{"compound": "Ag2CdSiSe4", "space_group": "Aem2, No. 39", "method": "RPBE", "theoretical band gap [eV]": 0.54}
{"compound": "YScInN3", "space_group": "P3m1, No. 156", "method": "r²SCAN", "mean electron effective mass [m_e]": 0.49}
{"compound": "NbZr2Al3N6", "space_group": "P3m1, No. 156", "method": "MACE-MPA-0 (machine-learned potential)", "bulk modulus [GPa]": 227}
{"compound": "ScTiO3", "space_group": "R-3c, No. 167", "method": "GGA-PBEsol", "lowest optical phonon at the zone centre (negative if imaginary) [cm⁻¹]": -243.3}
{"compound": "Ge5Si9", "space_group": "R3m, No. 160", "method": "GGA-PBEsol", "formation energy [eV/atom]": 0.02}
{"compound": "Fe2Co4InSi", "space_group": "R-3m, No. 166", "system": "under biaxial strain of +2% in the (0001) plane", "method": "MACE-MPA-0 (machine-learned potential)", "volume [Å³/atom]": 12.5}
{"compound": "Sr3Zr2S4Te3", "space_group": "I4mm, No. 107", "method": "r²SCAN", "remark": "doubtful: it includes the strain energy of another functional's geometry", "formation energy [eV/atom]": -1.66}
{"compound": "KLaNb2O6", "space_group": "P4/mmm, No. 123", "method": "MACE-MPA-0 (machine-learned potential)", "remark": "without LO-TO splitting", "highest zone-center phonon frequency [cm-1]": 559}
{"compound": "ZrO2", "space_group": "C2/m, No. 12", "method": "r²SCAN", "theoretical band gap [eV]": 4.93, "experimental value": "ZrO2 (P21/c): band gap = 5.5 eV"}
{"compound": "CuPbAl2S5", "space_group": "P3m1", "method": "rev-vdW-DF2", "density of states within about 0.2 eV of the Fermi level [states/eV per atom]": 0.490}
{"compound": "AgCu2Sb", "space_group": "F-43m", "system": "at 6 GPa", "method": "SCAN", "volume [Å³/atom]": 15.6}
{"compound": "LiYPCl", "space_group": "R3m, No. 160", "system": "under biaxial strain of +1.5% in the (0001) plane", "method": "PBE+D3(BJ)", "mean electron effective mass [m_e]": 0.82}
{"compound": "TaNbO4", "space_group": "Cmmm, No. 65", "system": "under 10 GPa", "method": "GGA-PBE", "density of states within about 0.2 eV of the Fermi level [states/eV per atom]": 0.456}
{"compound": "rock-salt ScN", "space_group": "Fm-3m", "system": "-0.75% biaxial strain in the (001) plane", "method": "PET-MAD-S 1.6 (machine-learned potential)", "remark": "without LO-TO splitting", "highest zone-center phonon frequency [cm-1]": 387, "experimental value": "ScN (Fm-3m): highest zone-centre phonon = 340.7 cm⁻¹ (film, spectroscopic ellipsometry)"}
{"compound": "ZnGaAl", "space_group": "P4mm", "method": "PET-MAD-S 1.6 (machine-learned potential)", "remark": "doubtful: it relaxed to a cell whose proportions differ from the given one's by over 8%", "volume [Å³/atom]": 17.0}
{"compound": "W4SeS7", "space_group": "Cm", "system": "-3% biaxial strain in the (100) plane, other dimensions held", "method": "GFN1-xTB (tight binding)", "remark": "doubtful: it relaxed to a cell whose proportions differ from the given one's by over 8%", "theoretical band gap [eV]": 1.60}
{"compound": "SnGeSe4", "space_group": "P-3m1, No. 164", "system": "under biaxial strain of +1% in the (0001) plane", "method": "r2SCAN+D3(BJ)", "volume [Å³/atom]": 24.8}
{"compound": "Na3AgO", "space_group": "Pm-3m", "system": "-2.4% biaxial strain in the (001) plane, other dimensions held", "method": "LDA", "remark": "without LO-TO splitting", "highest zone-center phonon frequency [cm-1]": 440}
{"compound": "H", "space_group": "P63/mmc, No. 194", "method": "r²SCAN", "theoretical band gap [eV]": 9.20, "experimental value": "H2 (solid, P63/mmc): optical gap = 10.9 eV (electronic excitation threshold at zero pressure)"}
{"compound": "Fe3Co2Ni7", "space_group": "P-4m2, No. 115", "system": "under biaxial strain of +2.4% in the (001) plane", "method": "GGA-PBEsol", "strain normal to the (001) plane [%]": -2.883}
{"compound": "Sc2AuCdGe2", "space_group": "Pmm2, No. 25", "method": "MACE-MPA-0 (machine-learned potential)", "formation energy [eV/atom]": -0.48}
{"compound": "SnSi4C5", "space_group": "R3m, No. 160", "method": "GFN1-xTB (tight binding)", "volume [Å³/atom]": 11.6}
{"compound": "SrPbSn2O6", "space_group": "I-42m", "method": "GGA-PBE", "lattice constant a [Å]": 5.756, "lattice constant c [Å]": 8.379, "density [g/cm³]": 7.517, "mean distance to the nearest neighbour [Å]": 2.195}
{"compound": "Ti2CuNiAl8", "space_group": "P4/mmm, No. 123", "method": "EAM (force field)", "volume [Å³/atom]": 20.0}
{"compound": "rock-salt BaS", "system": "ε_[110] = +1%, uniaxial", "method": "GGA-PBEsol", "remark": "without LO-TO splitting", "highest zone-center phonon frequency [cm-1]": 149, "experimental value": "unstrained BaS (Fm-3m): highest zone-centre phonon = 150 cm⁻¹ (infrared reflection TO mode)"}
{"compound": "cubic perovskite YAlO3", "space_group": "Pm-3m, No. 221", "system": "under 2.5 GPa", "method": "r²SCAN", "lattice constant a [Å]": 3.668, "density [g/cm³]": 5.516, "mean distance to the nearest neighbour [Å]": 1.986, "shortest distance from Y to its first shell of neighbours [Å]": 2.593, "longest distance from Y to its first shell of neighbours [Å]": 2.593, "change in volume [%]": -1.082, "experimental value": "YAlO3 (Pnma) at ambient pressure: density = 5.37 g/cm³ (298 K, Ce-activated)"}
{"compound": "MgCdS2", "space_group": "R3m, No. 160", "system": "under biaxial strain of +2% in the (0001) plane", "method": "HSE06@PBE", "theoretical smallest direct gap [eV]": 2.846}
{"compound": "Cu2NiSn", "space_group": "Pm, No. 6", "system": "ε_[100] = +1%, uniaxial", "method": "GGA-PBE", "density of states within about 0.2 eV of the Fermi level [states/eV per atom]": 0.444}
{"compound": "Ni2GeSi", "space_group": "P21, No. 4", "method": "LDA", "density of states within about 0.2 eV of the Fermi level [states/eV per atom]": 0.387}
{"compound": "Hg3Zn3STe5", "space_group": "P3m1, No. 156", "method": "r²SCAN", "lattice constant a [Å]": 4.396, "lattice constant c [Å]": 21.80, "density [g/cm³]": 6.681, "mean distance to the nearest neighbour [Å]": 2.649}
{"compound": "K5LiSe3", "space_group": "P-62m, No. 189", "method": "PET-MAD-S 1.6 (machine-learned potential)", "volume [Å³/atom]": 35.3}
{"compound": "CdSnSb2", "space_group": "R3m", "system": "+0.75% uniaxial strain along [1-100]", "method": "MACE-MPA-0 (machine-learned potential)", "energy relative to the unstrained cell [meV/atom]": 0.164, "uniaxial stress, positive in tension [GPa]": 0.199}